First-principles data

Within r²SCAN, AlCo2 in P-3m1 is found to have an average volume per atom of 11.5 Å³/atom.

Within r²SCAN, InO2Pb in R-3m is found to have a compression modulus of 116 GPa.

Within r²SCAN, Ca3Cd3Ga8 in Immm is found to have a formation energy from the elements of -0.41 eV per atom.

Within r2SCAN+rVV10, the (310) surface of Bi4TeY5 in I4/m is found to have a vacuum work function of 3.56 eV.

Within r²SCAN, CdGa4Sb4Se in Cm is found to have a r2SCAN-calculated ε_inf of 13.27.

C4Hf6Pt in Cmcm was studied in r²SCAN, where its compression modulus equals 207 GPa.

Within band alignment in G0W0 (on r2SCAN's bands), the (211) surface of La2O7Sn2 pyrochlore (remark: from the mean of two unlike faces; about 0.3 eV more on a face of like energy) is found to have an E_vac − E_VBM at the G0W0 level of 7.00 eV and a G0W0 electron affinity of 2.02 eV.

Within r²SCAN, Cu4PtZr in F-43m is found to have a magnetic moment of 0.00 μ_B/atom.

Within r2SCAN+rVV10, MgSn2B2O8 in P-1 is found to have a magnetic moment of 0.00 μ_B/atom.

Au2Th in P6/mmm was studied in r2SCAN+rVV10, where its average volume per atom equals 22.4 Å³/atom. When it is measured, the volume is 22.25 Å³/atom (diffraction).

The (100) surface of C15 W2Zr was studied in r²SCAN, where its vacuum work function equals 3.94 eV.

PtIn in C2/m was studied in RPBE, where its Ead of H using RPBE equals -0.25 eV and its ΔE_CH3* (RPBE) equals 0.82 eV.

AsSbSe3 in Pnma was studied in HSE, where its calculated min. direct gap equals 0.99 eV.

LuSc2 in Cmcm was studied in r2SCAN+rVV10, where its ρ equals 5.62 g/cc, its signed distance to the hull of all other phases (positive above) equals 10 meV per atom, its cohesive energy (E_coh) equals 4.33 eV per atom and its total DOS at the Fermi energy equals 0.82 per eV per atom.

The (210) surface of OsTcTi2 in Fm-3m was studied in r²SCAN, where its γ_surf equals 3.16 J/m².

The (10-1) surface of Bi5Sc6Te in C2/m was studied in GGA-PBEsol, where its vacuum work function equals 3.99 eV.

Within r²SCAN, TiSi2O6 in C2/c is found to have a rigidity modulus of 72 GPa and a Young's modulus of 177 GPa.

Within r²SCAN, N2NbY in P63/mmc is found to have a calculated min. direct gap of 0.43 eV.

SbSe2 in C2/m (start: r²SCAN, carriers: holes) was studied in G0W0@r2SCAN, where its G0W0 hole effective mass along the lightest direction equals 0.20 mₑ, its G0W0 hole effective mass along the heaviest direction equals 3.76 mₑ, its assured valence-band density of states effective mass in the G0W0 approximation equals 0.82 mₑ, its hole complexity factor (G0W0) equals 3.8 and its assured hole complexity factor (G0W0) equals 3.8.

Within r²SCAN, beta-Li3O4V is found to have a compression modulus of 70 GPa.

Within r²SCAN, the (105) surface of Mn2NdSi2 in I4/mmm is found to have a vacuum work function of 3.63 eV.

CuS4Ta2 in P3m1 was studied in r2SCAN+D4, where its compression modulus equals 67 GPa.

The (010) surface of Cu2Li4Sr in Cmmm was studied in r²SCAN, where its vacuum work function equals 3.11 eV.

Within r²SCAN, NZr3 in P6322 is found to have a compression modulus of 142 GPa.